DFT results

Crystal, Space group, Case, Theory, Remark, Result, experiment
W4B3 (0 1 0) surface, No. 12, 7.7 Å thin film, r²SCAN, -, work function 4.68 eV, -
NiWO4, P2/c, "Pd substituting for Ni, 12.5% Pd", GGA-PBEsol, not the ground state, calculated widest gap near the Fermi level 0.303 eV; calculated gap between filled and empty levels 0.303 eV, "undoped NiWO4 (wolframite, P2/c): band gap 2.97 eV"
Fe5Co4Ge (1 0 0) surface, No. 12, 23.0 Å thin film, GGA-PBEsol, -, surface energy 3.08 J/m², -
Ge2Si2C, No. 8, -, MACE-MPA-0 (machine-learned potential), -, shear modulus (Hill average) 41.54 GPa; Young's modulus (Hill average) 110.1 GPa; Poisson's ratio (Hill average) 0.325; Vickers hardness (empirical estimate) 6.272 GPa; longitudinal speed of sound in a polycrystal 6.151 km/s; transverse speed of sound in a polycrystal 3.131 km/s, -
TaNbC2, No. 129, "Mo_{Nb} defect, sublattice concentration 1/8", r²SCAN, -, lattice constant a 3.155 Å; lattice constant c 8.938 Å; mean distance from the doped site to its 6 nearest neighbours 2.233 Å; change in volume per atom -0.498 %, -
Pt2CuAl, No. 123, "In_{Cu} defect, dopant: In, 12.5%", SOGGA, -, density of states within about 0.4 eV of the Fermi level 0.219 states/eV per atom, -
3R β-CuCNS, R3m, -, M06-2X, -, calculated widest gap near the Fermi level 6.021 eV; calculated gap between filled and empty levels 6.021 eV, "optical gap 3.6 eV (β, p-type, absorption edge at 345 nm, diffuse reflectance)"
Ti2CoIr3, No. 31, -, MACE-MPA-0 (machine-learned potential), -, transverse speed of sound in a polycrystal 2.496 km/s; elastic Debye temperature 344.9 K, -
In2GaB7N10, No. 1, -, r²SCAN, -, density 5.415 g/cm³; mean distance to the nearest neighbour 1.634 Å; lattice constant a 4.900 Å; lattice constant b 5.570 Å; lattice constant c 6.337 Å; mean distance from Ga to its 4 nearest neighbours 1.890 Å, -
uranyl metaborate, No. 15, "two-dimensional (2D) nanosheet, 2L", r2SCAN+D3(BJ), -, electron affinity 5.43 eV, -
BiSb5Se9, P31m, -, r2SCAN+D3(BJ), -, mean electron effective mass 0.15 electron masses, -
HfTiV3Mo2, No. 12, -, r²SCAN, -, mean distance from Ti to its 14 nearest neighbours 2.889 Å; mean distance from Hf to its 14 nearest neighbours 2.923 Å, -
Ca2In8Sn, No. 65, "Sr_{Ca} defect, sublattice concentration 1/6", LDA, doubtful: it includes the strain energy of another functional's geometry, substitution energy 0.12 eV, -
TaWMo6, No. 123, "V_{Mo}⁰ defect (site 1 of 3), 32-atom cell, μi = μi(pure element)", GGA-PBEsol, -, formation energy 4.02 eV, -
Sc3ZnO, No. 221, "V_{Sc}⁰ defect, 40-atom cell, μi = μi(pure element)", HSE, doubtful: it includes the strain energy of another functional's geometry, formation energy 1.17 eV, -
Ba2LaO3 (0 1 0) surface, No. 71, 10.6 Å thin film, rev-vdW-DF2, -, calculated band gap 0.00 eV, -
PtZn3 (1 0 0) surface, No. 139, 9.5 Å thin film, r2SCAN+SOC, doubtful, density of states within about 0.2 eV of the Fermi level 0.244 states/eV per atom, -
NbPd8, No. 139, -, PBEsol+DMFT, -, largest lasting moment of a d shell in the paramagnet 0.066 μB; largest instantaneous moment of a d shell 1.734 μB; mass enhancement of the quasiparticles 1.100, -
TiHf5NbC7, Cm, "neutral Nb-on-Hf antisite (site 5 of 5), 42-atom cell", OFR2, -, density of states within about 0.4 eV of the Fermi level 0.203 states/eV per atom, -
TaPd3 (0 0 1) surface, No. 59, 4.8 Å thin film, PET-OMat-S (machine-learned potential), -, surface energy 1.60 J/m², -
SnSi4Ge5, No. 44, "Sn_{Ge}⁰ defect (site 5 of 5), 30-atom host supercell", r²SCAN, -, mean outward shift of the defect site's first shell of neighbours 0.132 Å; largest shift of a host atom 0.147 Å, -
Ni2CuTe4S2, Cm, -, HSE06+D3(BJ), -, calculated band gap 0.00 eV, -
AlSb, P42/mnm, "neutral He interstitial, 32-atom cell", GGA-PBEsol, -, calculated widest gap near the Fermi level 0.696 eV; calculated gap between filled and empty levels 0.696 eV, "undoped AlSb (phase not stated): band gap 1.6 eV (indirect, approximate absorption edge, optical absorption)"
Ca2LaTaN4, No. 31, -, HSE, -, calculated widest gap near the Fermi level 3.185 eV; calculated gap between filled and empty levels 3.185 eV, -
ScHf2Pt2, P4/mbm, "Mg substituting for Sc, 1 in 6", SG4, -, substitution energy 0.17 eV, -
AsNbO4, No. 2, "two-dimensional (2D) nanosheet, 2L", HISS+SOC, -, calculated smallest direct gap 4.923 eV; hole mass (harmonic mean over directions) 2.189 m_e, -
AgVF6, No. 12, -, GGA-PBEsol, -, volume 15.9 Å³ per atom, -
Mg5Au6Ga (0 0 1) surface, No. 71, 20.8 Å thin film, r²SCAN, -, mean distance to the nearest neighbour 2.781 Å; distance between the film's outermost nuclei 18.71 Å; shortest distance between two atoms 2.729 Å, -
Pt5SbSi, No. 123, -, GGA-PBEsol, -, density of states within about 0.4 eV of the Fermi level 0.454 states/eV per atom, -
CoAu5 (1 1 0) surface, No. 123, 8.1 Å thin film, EAM (force field), -, surface energy 1.13 J/m², -
SrTi2Nb2O6, P4/mmm, "neutral Ti-on-Nb antisite, 44-atom cell, from the pure elements", HSE, doubtful: it includes the strain energy of another functional's geometry, formation energy -0.72 eV, -
lithium orthotantalate, No. 12, "V_{Ta}⁰ defect, 48-atom host supercell", revPBE0, doubtful, calculated widest gap near the Fermi level 1.909 eV, "undoped Li3TaO4 (alloy, Fm-3m): band gap 4.65 eV"